Computed values

At the DFT (PBE) level, the (100) face of ordered Ta₀.₂₅Nb₀.₇₅N in Imm2 (d_slab = 4.4 Å) shows a computed band gap of 0.0 eV.

In experiments on Zr0.5Ti0.5O2 (alloy, Pbcn), the band gap is 3.65 eV (diffuse reflectance at room temperature). At the BLYP level, ordered Zr₀.₅Ti₀.₅O₂ in I4̄m2 shows a computed band gap of 2.3 eV.

At the HSE06@PBE level, the (110) face of zinc blende CSn in F4̄3m (H-terminated 10.8 Å slab) shows a computed band gap of 2.4 eV.

At the HSE06 hybrid DFT level, the (100) surface of InAl2SbAs2 in Imm2 (8.4 Å film) shows a computed band gap of 1.5 eV.

At the DFT-LDA level, In2Al3As4Sb in R3m shows a computed band gap of 0.3 eV.

In the lab, bulk O2Zr (phase not stated) shows a band gap of 5.6 eV (nominal reported gap). According to HSE06@PBE, the (001) face of anatase-type O₂Zr in I4₁/amd (d_slab = 10.8 Å) has a computed band gap of 5.1 eV.

According to mBJ, GeHfO₄ in Pc has a computed band gap of 5.2 eV.

As measured, bulk GaInS3 (P61) has a band gap of 2.73 eV (imaging spectroscopic ellipsometry). According to HSE06@PBE, the (010) face of GaInS₃ in Cm (d_slab = 3.8 Å) has a computed band gap of 3.3 eV.

When bulk CdI2 (P63mc) is measured, the band gap is 3.47 eV (an indirect gap, at an unstated temperature, from the absorption edge). According to PBEsol+D3(BJ), a 2D sheet of 4H-CdI₂ in P6₃mc (1 ML) has a computed band gap of 2.4 eV.

According to DFT (PBE), Al₃Ga₄Zn in Cm has a computed band gap of 0.0 eV.

Measurements on bulk SSr (Fm-3m) find a band gap of 4.1 eV. According to PBE0@PBE, the (110) face of rock salt SSr (d_slab = 6.4 Å) has a computed band gap of 3.0 eV.

According to DFT (PBE), the (111) surface of cubic SrF2 in Fm-3m (10.0 Å film) has a computed band gap of 6.4 eV.

Measurements on In0.5Al0.5N (alloy, wurtzite, P63mc) find an optical gap of 2.56 eV (film, sputtered on sapphire, degenerate n-type 10^20-10^21 cm-3, Burstein-Moss shifted). According to DFT (PBEsol), ordered In₀.₅Al₀.₅N in I4̄2d has a computed band gap of 1.3 eV.

At the PBE0@PBE level, a 2D sheet of ordered AsSbBr₁.₅Cl₁.₅I₃ shows a computed band gap of 4.5 eV.

At the r2SCAN meta-GGA level, In4SeS3 in Pm-3m shows a computed band gap of 0.0 eV.

According to PBE+D3(BJ), the (11-20) surface of Na3I2Br in P-6m2 (6.5 Å film) has a computed band gap of 3.8 eV.

According to r2SCAN meta-GGA, AlGa₂In₃N₆ in P31m has a computed band gap of 0.9 eV.

At the PBE+D3(BJ) level, a 2D sheet of ordered Hf₀.₇₅Ti₀.₂₅S₂ in P2/m (layer count 2) shows a computed band gap of 0.6 eV.

At the r2SCAN meta-GGA level, the (001) face of MoNb₂Si₆ in C222 (d_slab = 19.6 Å) shows a computed band gap of 0.0 eV.

In experiments on O2Si (P3121), the band gap is 9.0 eV (quartz, approximate). According to revTPSS, α-quartz O₂Si in P3₁21 has a computed band gap of 6.0 eV.

At the r2SCAN meta-GGA level, the (111) surface of cubic K2PtBr6 in Fm-3m (12.2 Å film) shows a computed band gap of 1.6 eV.

At the r2SCAN meta-GGA level, the (110) face of AsS₂Sb₂ in C2/m (d_slab = 7.3 Å) shows a computed band gap of 1.2 eV.

Experimentally, bulk GaO4Ta (P2/c) has a band gap of 4.61 eV (powder, diffuse reflectance). According to DFT (PBE), the (010) face of GaO₄Ta in Pmc2₁ (d_slab = 15.0 Å) has a computed band gap of 2.9 eV.

Experimentally, GaP (F-43m) has a band gap of 2.24 eV (sphalerite, 298 K). At the r2SCAN meta-GGA level, 3C-GaP shows a computed band gap of 1.9 eV.